Computed values

[GLLB-SC] C6H6N2O4S [Cc, no. 9], at 1.5 GPa (remark: doubtful): hole mass (harmonic mean over directions) = 2.749 m_e
[r2SCAN+rVV10] AlB5N4P2 [P-6m2] (remark: doubtful): hole mass (harmonic mean over directions) = 0.463 m_e
[r²SCAN] Pb3CdSe4 [P4/mmm], +2% biaxial strain in the (100) plane: volume = 28.8 Å³ per atom
[TASK] Cd2HfZrN4 [P2/m] (remark: doubtful): electron effective mass = 0.82 electron masses
[AM05] La3CuTiSe7 [P6_3, no. 173]: computed band gap = 1.46 eV
[PET-OMat-S (machine-learned potential)] FeTi2Si2 [C2/m, no. 12]: volume = 14.0 Å³ per atom
[r²SCAN] ordered Hf0.25Ti0.75Se2 [C2/m, no. 12], (001)-plane biaxial strain: -0.75%: lattice constant a = 11.50 Å, lattice constant b = 7.212 Å, lattice constant c = 6.506 Å, density = 5.869 g/cm³, mean distance to the nearest neighbour = 2.518 Å, shortest distance from Se to its first shell of neighbours = 2.509 Å
[HSE] Pt4Ni3PdAu4Al4 [I4mm, no. 107]: computed band gap = 0.00 eV
[rSCAN] B1 zinc monoselenide, at 2 GPa: volume = 18.3 Å³ per atom; vs measured: ZnSe (F-43m) at ambient pressure: volume 22.55 Å³/atom (diffraction)
[MACE-MPA-0 (machine-learned potential)] Ag3CuBr8 [R-3m], at 4 GPa: volume = 24.2 Å³ per atom
[r2SCAN+rVV10] PbMn2F6 [P-31m], on the lattice of PbCo2F6: largest spin moment on one atom = 4.591 μB
[r²SCAN] ordered Zr1.5Ti1.5CN2 [Pmm2, no. 25], -2.4% strain applied along the [010] axis: computed band gap = 0.00 eV
[GGA-PBEsol] Rh4AuMg3 [I4/mmm, no. 139]: density of states within about 0.4 eV of the Fermi level = 0.753 states/eV per atom, energy relative to the P4/mmm order = -26.08 meV/atom
[MACE-MPA-0 (machine-learned potential)] K2CN2 (dipotassium cyanamide) [C2/m, no. 12]: formation energy = -0.56 eV per atom
[GGA-PBEsol] Ta2Nb5 [I4/mmm, no. 139], (001)-plane biaxial strain: +1%: density of states within about 0.2 eV of the Fermi level = 1.448 states/eV per atom, energy relative to the unstrained cell = 2.389 meV/atom, mean in-plane stress, positive in tension = 2.551 GPa
[HSEsol] alpha-TeVO4 [P21/c], +0.5% biaxial strain in the (100) plane: magnetic moment = 0.17 μB per atom